DFT results

crystal & symmetry & system & observed & functional & remark & result \\
\hline
orthorhombic ScGa$_2$AlN$_4$ & Pmm2, no. 25 & +3% [100] uniaxial strain & - & HSE12s & - & calculated VBM–CBM gap 3.78 eV \\
ZrPtPd2 & P4/mmm & - & - & r²SCAN & - & V/N 16.1 A^3/atom \\
Mn5Fe & P-62m & +1.12% shear strain between [11-20] and [1-100] & - & MEAM (force field) & without LO-TO splitting & highest Γ-point phonon frequency 238 cm⁻¹ \\
hexagonal BaZnOSe & P6$_3$mc, no. 186 & lattice parameters set to BaZnOS values & - & r²SCAN & - & calculated E$_g$ (direct) 2.823 eV \\
LaNi2PC & Cmcm & - & - & r²SCAN & - & V/N 14.1 A^3/atom \\
orthorhombic IrPt & Pmma, no. 51 & lattice parameters set to CoPt values & - & HSEsol & - & DOS within ~0.2 eV of E$_F$ 0.964 states/eV per atom \\
RuCuTi2 & Fm-3m & - & - & MS-B86bl & - & V/N 14.5 A^3/atom \\
monoclinic CdBeSe$_2$ & Cm, no. 8 & - & - & r²SCAN & without LO-TO splitting & highest Γ-point phonon frequency 495 cm⁻¹ \\
monoclinic In$_2$S$_3$ (indium sulfide) & C2/m, no. 12 & - & In2S3 (I41/amd): formation enthalpy = -355.8 kJ/mol (298 K) & PET-OMAD-S (machine-learned potential) & - & ΔE$_f$ -0.57 eV/atom \\
monoclinic Ti$_2$TaVC$_4$ & P2/m, no. 10 & - & - & optB88-vdW & - & ΔE$_f$ -0.81 eV/atom \\
monoclinic Ca$_4$Sn$_2$Se$_5$S & C2, no. 5 & - & - & PET-OMAD-S (machine-learned potential) & - & ΔE$_f$ -1.51 eV/atom \\
Y2Ni2Ga & Immm & -0.75% biaxial strain in the (001) plane & - & r²SCAN+rVV10 & - & DOS within ~0.2 eV of E$_F$ 0.632 states/eV per atom; strain-induced change in total energy 0.980 meV per atom; ⟨σ$_∥$⟩ (tension positive) -1.162 GPa \\
trigonal La$_2$SSeH$_2$ & P$\bar{3}$m1, no. 164 & - & - & HSE & - & calculated E$_g$ (direct) 3.016 eV \\
monoclinic ordered Hf$_{0.75}$Ti$_{0.25}$O$_2$ & C2/m, no. 12 & (001) biaxial strain, ε = -0.8% & - & GGA-PBEsol & - & lowest q = 0 optical phonon frequency ν$_{opt}$ (minus sign if imaginary) 68.92 cm⁻¹; average electronic part of the relative permittivity 5.473; polarization-averaged long-wavelength refractive index 2.339 \\
monoclinic La$_4$GePTe$_2$ & P2/m, no. 10 & - & - & WC & - & DOS within ~0.4 eV of E$_F$ 0.338 states/eV per atom \\
orthorhombic Y$_3$TaSe$_7$ & Cmcm, no. 63 & - & - & r²SCAN & - & lowest q = 0 optical phonon frequency ν$_{opt}$ (minus sign if imaginary) -91.87 cm⁻¹ \\
tetragonal La$_4$Ag$_3$Zn & P4/mmm, no. 123 & P = 8 GPa & - & vdW-DF3-opt2 & - & DOS within ~0.2 eV of E$_F$ 0.991 states/eV per atom \\
cubic Y$_2$PdAg & Fm$\bar{3}$m, no. 225 & - & - & N12-SX & - & calculated VBM–CBM gap 0.00 eV \\
orthorhombic BaSrPt$_2$O$_6$ & Amm2, no. 38 & lattice parameters set to BaCaPt$_2$O$_6$ values & - & r²SCAN & doubtful & average electronic part of the relative permittivity 7.080; polarization-averaged long-wavelength refractive index 2.661 \\
cubic NaCdCl$_3$ & Pm$\bar{3}$m, no. 221 & - & - & WC & - & V/N 26.9 A^3/atom \\
NbS2 & R-3m & at 1 GPa & NbS2 (P63/mmc) at ambient pressure: band gap = 0 eV (a metal, no gap) & PBEsol+DMFT & - & calculated VBM–CBM gap 0.00 eV \\
hexagonal CsCaP & P$\bar{6}$2m, no. 189 & - & - & SCAN & doubtful: it includes the strain energy of another functional's geometry & ΔE$_f$ -0.28 eV/atom \\
orthorhombic In$_3$AlAs$_2$Sb$_2$ & Pmm2, no. 25 & +3% [010] uniaxial strain & - & HSE & - & calculated VBM–CBM gap 0.24 eV \\
NiAs-type SnCu & - & - & volume = 19.33 Å³/atom (diffraction) & GGA-PBEsol & - & V/N 18.3 A^3/atom \\